Calculated properties

Q: What does rVV10 give for Li2GeO3 (Cmc21)?
A: The ΔE_f is -2.1 eV atom⁻¹.

Task: estimate the SCAN result for Cr2GeC MAX phase.
Answer: ΔE_f 0.0 eV atom⁻¹

Task: estimate the vdW-DF2 result for RbC8 (Fddd).
Answer: ΔE_f 0.0 eV atom⁻¹
When RbC8 (Fddd) is measured, the formation enthalpy is -47.8 kJ/mol.

Q: What does r2SCAN+rVV10 give for orthorhombic CsSCN (#62)?
A: The ΔE_f is -0.6 eV atom⁻¹.
Experimentally, it has a formation enthalpy of -50 kcal/mol, or -0.542 eV/atom (298 K, thiocyanate).

Q: What does revTPSS give for YCu (Pm-3m)?
A: The ΔE_f is -0.2 eV atom⁻¹.
In the lab, YCu (Pm-3m) shows a formation enthalpy of -39 kJ/mol.

Task: estimate the optB86b-vdW result for Bi2Hg3S2Cl8 (C2/m).
Answer: ΔE_f -0.9 eV atom⁻¹

Task: estimate the RPBE result for cubic NiO.
Answer: ΔE_f -0.5 eV atom⁻¹
In experiments on NiO (Fm-3m), the formation enthalpy is -240.6 kJ/mol (298 K, composition NiO1.005).

Q: What does revPBE give for Ba2YInSe5 (Cmc21)?
A: The ΔE_f is -1.6 eV atom⁻¹.

Q: What does r2SCAN meta-GGA give for hexagonal perovskite Ba5Nb4O15?
A: The ΔE_f is -3.2 eV atom⁻¹.

Task: estimate the r2SCAN0 result for rock-salt BaO (Fm-3m).
Answer: ΔE_f -2.8 eV atom⁻¹
When BaO (Fm-3m) is measured, the formation enthalpy is -558.1 kJ/mol (cubic, 293 K).

Task: estimate the r2SCAN, corrected for spin-orbit coupling result for tetragonal Na2Ti2Sb2O (#139).
Answer: ΔE_f -1.3 eV atom⁻¹

Task: estimate the r2SCAN, corrected for spin-orbit coupling result for langasite-type Ca3Ga3TaSi2O14.
Answer: ΔE_f -2.9 eV atom⁻¹

Task: estimate the RPBE result for Be2SiO4 (R-3).
Answer: ΔE_f -2.6 eV atom⁻¹
In experiments on it, the formation enthalpy is -2117 kJ/mol (298 K).

Task: estimate the revPBE+D3 result for T′-phase Nd2CuO4.
Answer: ΔE_f -2.5 eV atom⁻¹

Q: What does DFT (PBEsol) give for NaCl-type PrAs?
A: The ΔE_f is -1.5 eV atom⁻¹.
As measured, it has a formation enthalpy of -73.4 kcal/mol, or -1.59 eV/atom (NaCl structure).

Task: estimate the vdW-DF3-opt2 result for Ru2Ge3 (P-4c2).
Answer: ΔE_f -0.3 eV atom⁻¹

Q: What does r2SCAN+rVV10 give for spinel CuV2S4?
A: The ΔE_f is -1.0 eV atom⁻¹.

Task: estimate the r2SCAN meta-GGA result for Mn2Mo3O8 (P63mc).
Answer: ΔE_f -2.1 eV atom⁻¹

Q: What does revTPSS give for TiFe (Pm-3m)?
A: The ΔE_f is -0.4 eV atom⁻¹.
When it is measured, the formation enthalpy is -45 kJ/mol (at 298 K, by solution calorimetry).

Q: What does DFT (PBE) give for orthorhombic YNiSi3 (#65)?
A: The ΔE_f is -0.7 eV atom⁻¹.

Task: estimate the AM05 result for SrAuSi3 (I4mm).
Answer: ΔE_f -0.4 eV atom⁻¹

Q: What does DFT-LDA give for hexagonal Zr5Sn3 (#193)?
A: The ΔE_f is -0.6 eV atom⁻¹.
As measured, it has a formation enthalpy of -569.6 kJ/mol (direct synthesis calorimetry).

Task: estimate the revTPSS result for beta′-Ni2TiAl.
Answer: ΔE_f -0.6 eV atom⁻¹

Q: What does vdW-DF2 give for beta-Ga2O3?
A: The ΔE_f is -1.9 eV atom⁻¹.
As measured, it has a formation enthalpy of -1080 kJ/mol (298 K).

Task: estimate the optB86b-vdW result for cubic CoP3 (#204).
Answer: ΔE_f -0.5 eV atom⁻¹
Experiment gives it a formation enthalpy of -48.9 kcal/mol (298 K).

Q: What does vdW-DF-cx give for monoclinic KLuW2O8 (#15)?
A: The ΔE_f is -2.6 eV atom⁻¹.

Q: What does revTPSS give for low-temperature GeS2 (#43) (remark: it relaxed far from the starting structure)?
A: The ΔE_f is -0.4 eV atom⁻¹.
When GeS2 (phase not stated) is measured, the formation enthalpy is -125.4 kJ/mol, or -0.4332 eV/atom (298 K).

Task: estimate the r2SCAN0 result for orthorhombic Th2Se5 (#60).
Answer: ΔE_f -1.9 eV atom⁻¹

Task: estimate the LAK result for KEuPSe4 (P21/m).
Answer: ΔE_f -1.1 eV atom⁻¹

Q: What does HSE06+D3 give for SrCrO4 (P21/c)?
A: The ΔE_f is -2.3 eV atom⁻¹.
In experiments on it, the formation enthalpy is -1435 kJ/mol (monoclinic).

Q: What does HSE06, corrected for spin-orbit coupling give for TiAl3-type VPt3?
A: The ΔE_f is -0.6 eV atom⁻¹.
Experiment gives it a formation enthalpy of -110 kJ/mol, or -0.284 eV/atom (direct synthesis calorimetry at 1473 K).

Task: estimate the vdW-DF2 result for YCo3B2 (P6/mmm).
Answer: ΔE_f -0.4 eV atom⁻¹